LiAl12(110) surface in I4/mmm
functional: DFT-r2SCAN
work function: 3.93 eV

hcp hafnium metal in P63/mmc
functional: DFT-r2SCAN
volume: 22.3 Å³ per atom
experimental value: volume 22.35 Å³/atom (diffraction)

GdZrSb in I4/mmm
functional: DFT-r2SCAN
volume: 25.9 Å³ per atom

CaAl2O4 (calcium monoaluminate) in P21
functional: r²SCAN+rVV10
volume: 12.6 Å³ per atom
experimental value: CaAl2O4 (P21/c): volume 12.73 Å³/atom (diffraction)

ZrN in P-6m2, no spin
functional: r²SCAN+rVV10
formation energy: -1.61 eV per atom
experimental value: ZrN (Fm-3m): formation enthalpy -87 kcal/mol, or -1.89 eV/atom (298 K)

Ti5N2 in C2/c
functional: r²SCAN+rVV10
density: 4.86 g/cm³
energy above competing phases: 31 meV/atom
cohesive energy: 6.14 eV/atom
states at Fermi level: 0.52 per eV per atom

BaZnOTe(10-10) surface in P63mc
functional: r²SCAN+rVV10
surface energy: 0.51 J/m²

Hf3C2Sb in P63/mmc
functional: DFT-r2SCAN
net magnetic moment: 0.00 μB per atom

LiNbO3-type MgTiO3 in R3c
functional: the study of doping limits (r²SCAN+rVV10, against HSE06's band edges)
p-type doping limit above the valence-band top: 2.19 eV
n-type doping limit below the conduction-band bottom: 0.49 eV

ScNb31N32(100) surface in Pm-3m
functional: DFT-PBEsol
remark: perhaps lowered by a distortion
surface energy: 1.28 J/m²

Ta4Mo3Ir in Im-3m
functional: DFT-r2SCAN
mean surface energy of the equilibrium shape: 3.07 J/m²
flatness of the equilibrium shape: 1
elongation of the equilibrium shape: 1
sphericity of the equilibrium shape: 0.96
formation energy of a 5 nm particle: 0.013 eV per atom

Pb3TiO5 in P21, substitutional Sn impurity at the Ti site
functional: r²SCAN, against HSE06's band edges
defect's donor level, below the conduction-band bottom: 3.29 eV
defect's acceptor level, above the valence-band top: 2.70 eV
defect's deepest level, from the nearer band edge: 0.86 eV
peak of the defect's emission: 1.53 eV
defect's classical barrier to capture: 0.63 eV

monoclinic zinc metasilicate pyroxene
functional: DFT-r2SCAN
bulk modulus: 87 GPa
experimental value: bulk modulus 75 GPa (clinopyroxene HT-C2/c)

TbMn2Ge2(001) surface in I4/mmm
functional: DFT-r2SCAN
work function: 3.12 eV

Li3BN2 in P42/mnm
functional: DFT-r2SCAN
shear modulus: 52 GPa
Young's modulus: 126 GPa

TlFe(BO3)2 in R-3, (10-14) surface
functional: the study of adsorption in HSE06 (starting from r²SCAN's structures)
adsorption energy of H2O by HSE06: -0.87 eV
adsorption energy of NH3 by HSE06: -1.11 eV
adsorption energy of H2O less that of NH3 by HSE06: 0.24 eV

AlSb in F-43m
functional: an optimally tuned hybrid (PBE-based)
tuned share of exact exchange at short range: 26.6 %
spread of the Wannier function that it's tuned on: 3.82 Å²

stannite CZGSe in I-42m
functional: r²SCAN+rVV10
density: 5.62 g/cm³
energy above competing phases: 9 meV/atom
cohesive energy: 3.52 eV/atom
experimental value: density 5.5 g/cm³ (tetragonal stannite, observed)

Sc3C in R-3m
functional: r²SCAN+rVV10
density: 3.08 g/cm³
energy above competing phases: 80 meV/atom
cohesive energy: 5.45 eV/atom
states at Fermi level: 0.71 per eV per atom

BeZnSi2As4 in I-4
functional: DFT-r2SCAN
formation energy: -0.28 eV per atom

ordered Sn0.875Si0.125O2 in Immm
functional: DFT-r2SCAN
bulk modulus: 213 GPa

rock-salt CaO in Fm-3m
functional: TDDFT on the F centre (PBE0, in an embedded cluster)
mean energy of the F centre's absorption band by TDDFT: 3.79 eV
photon energy of the lowest part of the F centre's band by TDDFT: 3.79 eV
splitting of the F centre's band by TDDFT: 0.00 eV

NaPF6 (sodium hexafluorophosphate) in Fm-3m, (100) face
functional: r²SCAN+rVV10
semilocal electron affinity: 1.52 eV
semilocal ionisation energy: 9.91 eV

Li3PdCu3 in P63/m
functional: DFT-r2SCAN
density: 5.97 g/cm³
energy above competing phases: 41 meV/atom
cohesive energy: 3.06 eV/atom
states at Fermi level: 0.28 per eV per atom